{"compound": "alpha-MoSi2", "space_group": "I4/mmm", "measured": "volume 13.42 Å³/atom (diffraction)", "method": "r²SCAN", "volume [Å³ per atom]": 13.4}
{"compound": "BaSm2CuO5", "space_group": "Pnma", "measured": "volume 14.42 Å³/atom (diffraction)", "method": "B3LYP", "volume [Å³ per atom]": 15.0}
{"compound": "strontium hexaferrite (Fe₁₂O₁₉Sr)", "measured": "volume 10.39 Å³/atom (diffraction)", "method": "GGA-PBE", "volume [Å³ per atom]": 10.3}
{"compound": "sillenite Bi₁₂O₂₀Ti", "measured": "volume 16.09 Å³/atom (293 K, diffraction)", "method": "B3LYP", "volume [Å³ per atom]": 17.2}
{"compound": "rock salt BrK", "space_group": "#225", "measured": "volume 35.94 Å³/atom (diffraction)", "method": "rVV10", "volume [Å³ per atom]": 35.2}
{"compound": "cubic OsTe₂", "space_group": "#205", "measured": "volume 21.81 Å³/atom (diffraction)", "method": "r²SCAN", "volume [Å³ per atom]": 22.3}
{"compound": "hexagonal close-packed Os", "measured": "volume 13.99 Å³/atom (diffraction)", "method": "RPBE", "volume [Å³ per atom]": 14.4}
{"compound": "Rh", "measured": "volume 13.75 Å³/atom (diffraction)", "method": "r²SCAN+D3", "volume [Å³ per atom]": 13.5}
{"compound": "A15 GeNb₃", "measured": "volume 17.25 Å³/atom (diffraction)", "method": "r²SCAN+rVV10", "volume [Å³ per atom]": 16.9}
{"compound": "Na2WO4", "space_group": "Fd-3m", "measured": "volume 13.59 Å³/atom (298 K, diffraction)", "method": "r²SCAN", "volume [Å³ per atom]": 13.5}
{"compound": "half-Heusler ZrCoSb", "space_group": "F-43m", "method": "B3LYP", "volume [Å³ per atom]": 19.0}
{"compound": "celestine (SrSO4)", "space_group": "Pnma", "measured": "volume 12.78 Å³/atom (diffraction)", "method": "B3LYP", "volume [Å³ per atom]": 13.4}
{"compound": "orthorhombic Ba₃Er₂P₄S₁₆", "space_group": "#60", "measured": "volume 24.56 Å³/atom (293 K, diffraction)", "method": "r²SCANh", "volume [Å³ per atom]": 25.1}
{"compound": "HgCl2", "space_group": "Pnma", "measured": "volume 27.37 Å³/atom (diffraction)", "method": "optB88-vdW", "volume [Å³ per atom]": 27.5}
{"compound": "NdPt2", "space_group": "Fd-3m", "measured": "volume 18.98 Å³/atom (diffraction)", "method": "GGA-PBE", "volume [Å³ per atom]": 19.8}
{"compound": "FeGe2", "space_group": "I4/mcm", "method": "vdW-DF-cx", "volume [Å³ per atom]": 13.9}
{"compound": "monoclinic BaNd₂O₁₀Ti₃", "space_group": "#11", "measured": "volume 12.99 Å³/atom (diffraction)", "method": "r²SCAN", "remark": "it relaxed far from the starting structure", "volume [Å³ per atom]": 13.2}
{"compound": "cubic CeIn₃", "space_group": "#221", "measured": "volume 25.80 Å³/atom (diffraction)", "method": "optB86b-vdW", "volume [Å³ per atom]": 25.4}
{"compound": "alpha-Bi2O3", "space_group": "P21/c", "measured": "volume 16.47 Å³/atom (diffraction)", "method": "revTPSS", "volume [Å³ per atom]": 16.4}
{"compound": "CsCl-type CoTi", "method": "PET-OMat (a learned potential that was trained on PBE), at its own relaxed structure and not DFT's", "volume [Å³ per atom]": 13.3}
{"compound": "cubic Yb", "space_group": "#225", "measured": "Yb (P63/mmc): volume 41.63 Å³/atom (diffraction)", "method": "revPBE+D3", "volume [Å³ per atom]": 33.1}
{"compound": "distorted-rutile NbO₂", "space_group": "#88", "measured": "volume 11.72 Å³/atom (diffraction)", "method": "GGA-PBE", "volume [Å³ per atom]": 12.0}
{"compound": "CaMg2Bi2", "space_group": "P-3m1", "measured": "volume 29.76 Å³/atom (diffraction)", "method": "r²SCAN+rVV10", "volume [Å³ per atom]": 29.7}
{"compound": "orthorhombic Cr₂O₄Si", "space_group": "#70", "measured": "volume 10.89 Å³/atom (diffraction)", "method": "LDA", "remark": "it relaxed far from the starting structure", "volume [Å³ per atom]": 10.2}
{"compound": "B2 PtSc", "measured": "volume 17.48 Å³/atom (diffraction)", "method": "vdW-DF-cx", "volume [Å³ per atom]": 17.4}
{"compound": "skutterudite As₃Co", "measured": "volume 17.20 Å³/atom (diffraction)", "method": "rVV10", "volume [Å³ per atom]": 18.3}
{"compound": "galena (PbS)", "space_group": "Fm-3m", "measured": "volume 25.98 Å³/atom (200 K, diffraction)", "method": "MACE-MPA-0 (a learned potential that was trained on PBE), at its own relaxed structure and not DFT's", "volume [Å³ per atom]": 27.3}
{"compound": "beta-O₃U", "measured": "O3U (Pm-3m): volume 18.06 Å³/atom (diffraction)", "method": "revPBE+D3", "volume [Å³ per atom]": 15.5}
{"compound": "orthorhombic S₂Si", "space_group": "#72", "measured": "volume 24.96 Å³/atom (diffraction)", "method": "revPBE+D3", "volume [Å³ per atom]": 22.3}
{"compound": "tetragonal Ge₂Hf₃", "space_group": "#127", "method": "vdW-DF-cx", "volume [Å³ per atom]": 18.4}
{"compound": "D022 Pd₃Ta", "measured": "volume 15.01 Å³/atom (diffraction)", "method": "HSE", "volume [Å³ per atom]": 15.1}
{"compound": "fcc Ca", "measured": "volume 43.63 Å³/atom (299 K, diffraction)", "method": "r²SCAN+D3", "volume [Å³ per atom]": 42.2}